First-principles data

| Crystal | Symmetry | System | Theory | Result | expt. |
|---|---|---|---|---|---|
| Ga₃AlIn₂N₆(101̄0) | P31m, No. 157 | film thickness 4.9 Å | DFT-PBEsol | electron affinity 4.5 eV | - |
| orthorhombic GeSe | - | freestanding sheet, 1-layer | rVV10 | E_vac − E_VBM 4.8 eV | GeSe (orthorhombic layered, Pnma): ionisation energy 5.48 eV (XPS) |